Formula & Symmetry & Case & Method & Result & lab value \\
\hline
MoB & I41/amd & compare: elements & DFT-LDA & volume in LDA 9.99 Å³ per atom; formation energy in LDA -0.556 eV per atom & volume 10.23 Å³/atom (diffraction), formation enthalpy -104 kJ/mol (at 298 K) \\
CaMnTc2O6 & R3 & compare: mixture & DFT-LDA & volume in LDA 10.75 Å³ per atom; formation energy in LDA -1.952 eV per atom; largest moment on an atom in LDA 3.73 μB & - \\
ThTaN3 & R-3c & compare: elements & DFT-LDA & volume in LDA 12.65 Å³ per atom; formation energy in LDA -1.762 eV per atom & - \\
IrBe2 & Cmcm & compare: elements & DFT-LDA & volume in LDA 9.73 Å³ per atom; formation energy in LDA -0.579 eV per atom & - \\
YAuSi & P63/mmc & compare: elements & DFT-LDA & volume in LDA 19.41 Å³ per atom; formation energy in LDA -0.929 eV per atom & YAuSi (P63mc): volume 20.03 Å³/atom (diffraction) \\
KLi(ClO4)2 & P-3 & compare: mixture & DFT-LDA & volume in LDA 12.34 Å³ per atom; formation energy in LDA -0.973 eV per atom & - \\
Cd2SnS4 & Imma & compare: mixture & DFT-LDA & volume in LDA 22.15 Å³ per atom; formation energy in LDA -0.515 eV per atom & - \\
CsBiHf2O6 & Pmc21 & compare: mixture & DFT-LDA & volume in LDA 14.14 Å³ per atom; formation energy in LDA -2.925 eV per atom & - \\
Li5MnN4 & Pmmn & compare: mixture & DFT-LDA & volume in LDA 9.29 Å³ per atom; formation energy in LDA -0.754 eV per atom & - \\
Co2IO6 & P312 & compare: mixture & DFT-LDA & volume in LDA 9.75 Å³ per atom; formation energy in LDA -0.866 eV per atom; largest moment on an atom in LDA 2.17 μB & - \\
K2TiSiO5 & C2/m & compare: mixture & DFT-LDA & volume in LDA 17.28 Å³ per atom; formation energy in LDA -2.852 eV per atom & - \\
Ruddlesden-Popper Ba2PbO4 & I4/mmm & compare: elements & DFT-LDA & volume in LDA 16.93 Å³ per atom; formation energy in LDA -2.308 eV per atom & volume 17.53 Å³/atom (diffraction) \\
SrCa2WO6 & R3 & compare: mixture & DFT-LDA & volume in LDA 12.96 Å³ per atom; formation energy in LDA -3.147 eV per atom & - \\
Ba3Ac2Sb2Se3 & R3m & compare: mixture & DFT-LDA & volume in LDA 35.27 Å³ per atom; formation energy in LDA -1.702 eV per atom & - \\
Cu3ScAl4O12 & Im-3 & compare: mixture & DFT-LDA & volume in LDA 8.53 Å³ per atom; formation energy in LDA -2.455 eV per atom & - \\
NaCaSbO4 & P2/m & compare: mixture & DFT-LDA & volume in LDA 12.21 Å³ per atom; formation energy in LDA -2.343 eV per atom & - \\